| Compound | Space group | Method | Remark | Formation energy [eV per atom] | observed |
|---|---|---|---|---|---|
| cubic cesium lead trifluoride | - | vdW-DF-cx | - | -2.68 | - |
| γ-Si3N4 | Fd-3m | SevenNet-0 (machine-learned potential) | - | -0.98 | formation enthalpy -776 kJ/mol (powder, oxide melt drop solution calorimetry) |
| Al8Ni4Y | I4/mmm, No. 139 | GGA-PBE | - | -0.60 | - |
| Na3H6NbO7 | R3, No. 146 | GGA-PBE | - | -1.61 | - |
| cubic perovskite PTO | - | GGA-PBEsol | - | -2.40 | PbTiO3 (P4mm): formation enthalpy -1194 kJ/mol (298 K, Kubaschewski's thermochemical tables) |
| SnZr2SiO8 | Pmmm, No. 47 | SevenNet-0 (machine-learned potential) | - | -2.59 | - |
| ReWS3Te | P3m1, No. 156 | vdW-DF2 | doubtful: it includes the strain energy of another functional's geometry | -0.23 | - |
| CoRu5 | P-3m1, No. 164 | GGA-PBEsol | - | 0.05 | - |
| Re2SSe3 | P-6m2, No. 187 | PBE+D3(BJ) | - | -0.17 | - |
| AlTlMg2 | F-43m, No. 216 | PET-MAD-S 1.6 (machine-learned potential) | - | 0.16 | - |
| SnTaS2 | P6_3/mmc, No. 194 | revTPSS | doubtful: it includes the strain energy of another functional's geometry | -0.89 | - |
| monoclinic CoGe | C2/m | GGA-PBEsol | - | -0.30 | - |
| Re2Si | P6_3/mmc, No. 194 | LDA | doubtful: it includes the strain energy of another functional's geometry | 0.24 | - |
| GaInSe3 | R3c, No. 161 | GGA-PBE | - | -0.42 | - |
| MgHgS2 | P3m1, No. 156 | GGA-PBEsol | - | -0.79 | - |
| Co2Ir | P-3m1, No. 164 | SevenNet-l3i5 (machine-learned potential) | - | 0.03 | - |